chalcopyrite silver gallium ditelluride, substitutional tin impurity at the tellurium site, site fraction 1/16 by DD-PBE0 => calculated max. energy gap near E<sub>F</sub> 0.456 eV, calculated highest occupied to lowest unoccupied eigenvalue gap 0.456 eV [observed: undoped AgGaTe2 (I-42d): band gap 1.32 eV]
Sr<sub>2</sub>CuO<sub>2</sub>At (#166), substitutional nickel impurity at the copper site, site fraction 1/4 by HSE06 (remark: doubtful) => calculated max. energy gap near E<sub>F</sub> 2.423 eV